According to PBE+U, orthorhombic K₂CoGe₂O₆ in No. 20 has a net magnetization of 0.27 Bohr magnetons per atom.

At the DFT-PBE level, NbOsO4 in Cmmm (-1% uniaxial strain along [100]) shows a density of states within about 0.2 eV of the Fermi energy of 0.524 states/eV per atom, a strain energy of 1.452 meV atom⁻¹ and a uniaxial stress σ (positive in tension) of -4.248 GPa.

At the WC level, TiNbAlC in P-3m1 (P-3m1 order with 17% unlike pairs) shows a density of states within about 0.4 eV of the Fermi energy of 0.367 states/eV per atom.

According to DFT-PBE, CrFeAlSb in P21 (+2% uniaxial strain along [001]) has a cell volume per atom of 15.5 Å³/atom.

According to DFT-PBE, orthorhombic LaFeIn₄ in No. 51 has a maximum spin magnetic moment on a single atom of 1.430 μB.

At the DFT-PBEsol level, orthorhombic Ge₂N₂O in No. 36 shows a theoretical E_gap of 2.58 eV.

At the SevenNet-l3i5 (machine-learned potential) level, tetragonal La₂PbSnO₆ in No. 123 shows a min. optical phonon freq. at Γ (imag. as negative) of -238.1 1/cm.

At the DFT (r2SCAN) level, hexagonal K₅NaSe₃ in No. 189 (at the lattice parameters of Rb₅NaSe₃) (remark: doubtful) shows a directionally averaged hole effective mass (harmonic mean) of 2.040 m_0.

According to GFN1-xTB (tight binding), GeSi3 in R3m (at 1.5 GPa) has a min. optical phonon freq. at Γ (imag. as negative) of 76.04 1/cm.

When WSSe (P3m1) is measured, the optical gap is 1.89 eV (film, 1 layer, 4 K, reflectance contrast and photoluminescence). At the PBE0 level, trigonal WSSe in No. 164 (uniaxially strained by -2.4% along [11̄00]) shows a theoretical E_gap of 1.94 eV.

According to HSE06@PBE, trigonal Cd₆SSe₅ in No. 156 (shear strain of +2.25% between the [0001] and [112̄0] directions) has a theoretical E_gap of 1.32 eV.

At the PET-OMat-S (machine-learned potential) level, cubic TiCo in No. 221 (ε_biax = -3% in the (001) plane) (remark: not the ground state) shows a strain energy of 11.50 meV atom⁻¹ and a half-trace of the in-plane stress tensor (compression negative) of -3.392 GPa.

At the GW (G0W0 from PBE) level, tetragonal ordered Sn₀.₅Si₀.₅S₂ in No. 115 shows a theoretical direct gap E_g,dir of 2.700 eV.

According to rigid-ion Morse (force field), tetragonal BaTiO3 in P4mm (-0.8% biaxial strain in the (110) plane) (remark: doubtful) has a strain energy of 1.779 meV atom⁻¹ and a half-trace of the in-plane stress tensor (compression negative) of -2.838 GPa.

At the DFT-PBE level, tetragonal NbTiCr₂N₂ in No. 99 shows a cell volume per atom of 10.8 Å³/atom.

According to DFT-PBE, orthorhombic MnPdPtNi in No. 47 (at 8 GPa) has a density of states at the Fermi level of 0.832 states/eV per atom, a mean Fermi speed of 3.393 10⁵ m/s, a spin polarization near the Fermi level of -1.56 % and a maximum spin magnetic moment on a single atom of 3.564 μB.